DFT results

1. perovskite GdCrO3: Boltzmann equation in r2SCAN+U (remark: without scattering by spins) ratio of maximum to minimum directional lattice thermal conductivity at 300 K from the Boltzmann transport equation with r2SCAN+U 1.06, r2SCAN+U BTE phonon thermal conductivity κph in the direction of poorest heat conduction at 300 K 9.11 W/m-K, r2SCAN+U direction-averaged lattice thermal conductivity κL at 300 K 9.46 W/m-K
2. AcBiO3 in P21/c: r2SCANh (remark: without LO-TO splitting) highest Γ-point phonon frequency 610 cm⁻¹
3. A15 Mo3Os in Pm-3n, #223: r²SCAN shear elastic modulus 128 GPa, modulus of elasticity in tension 337 GPa
4. KZnAs in P-6m2, #187: r2SCAN+rVV10 shear elastic modulus 26 GPa, modulus of elasticity in tension 64 GPa
5. AgClF in P2_1/c, #14: HSE06 magnetic moment 0.00 μ_B/atom
6. BaAgGe in P6_3/mmc, #194, spin-orbit: if heavy: r2SCAN with the coupling to phonons Sommerfeld coefficient γ (r2SCAN, SOC-corrected where applicable) 9.16 mJ/(mol K²)
7. Ag2MgGeTe4 in I-4, #82, wavelength: 780, thickness: 2000, diameter: 20, bias: 3, gap: HSE06, bands: hse06: AMSET (on HSE06's bands) electron drift mobility in the photodiode 289.3 cm² V⁻¹ s⁻¹, mobility μp of holes in the photodiode material 130.3 cm² V⁻¹ s⁻¹
8. Mg2SeS in P-4m2, #115: derived from AMSET without the carriers' screening of phonons (r2SCAN's bands fitted to HSE06's, with spin-orbit coupling), and from the phonons' Boltzmann equation (r2SCAN) ZT_max (n-type, T = 600 K, κph scaled from 300 K) 0.0177
9. Sr3ZnPtO6 in R-3c, #167, (01-12)-oriented surface: r2SCAN+rVV10 surface energy 1.41 J m⁻²
10. pyrochlore In2Ge2O7: r²SCAN mean atomic volume 10.5 Å^3/atom [lab value: In2Ge2O7 (C2/m): volume 12.54 Å³/atom (diffraction)]
11. BaTe3O8 in C2/c, #15: HSE06 mean atomic volume 16.1 Å^3/atom
12. PdSb3 in Im-3, #204: r²SCAN bulk modulus 76 GPa